## Ga2Se2Te, isolated sheet
DFT (PBEsol) results
electronic density of states at the Fermi level N(EF): 0.278 states/eV per atom

## trigonal Se, (10-10)-plane biaxial strain: -0.8%
PBE+D3(BJ) results
volume: 24.1 Å3/atom
lab value: unstrained Se (P3121): volume 27.26 Å³/atom (diffraction)